First-principles data

crystal; symmetry; system; method; theoretical energy band gap [eV]; observed
AlB2-type zirconium diboride; -; -; HSEsol; 0.00; -
LuFeSi; P4/nmm; -; HSE06; 0.00; -
Ir1 Ni5; C2/m, monoclinic; -; r2SCAN; 0.00; -
Ge1 Ru1 Sm1; P4/nmm, tetragonal; at the lattice parameters of SmFeGe; N12; 0.00; -
La1 Pb1; Pm-3m, cubic; at the lattice parameters of LaIn; BEEF-vdW; 0.00; -
USb2 (uranium diantimonide); Pnma, orthorhombic; -; AM05; 0.00; USb2 (P4/nmm): band gap = 0 eV (a metal, no gap)
HgTe; F-43m; -1% biaxial strain in the (110) plane; HSE06; 0.00; unstrained HgTe (F-43m): band gap = 0 eV (a semimetal, at an unstated temperature)
CsTaBr6; C2/m; on the lattice of CsTaCl6; DD-RSH-CAM; 3.78; -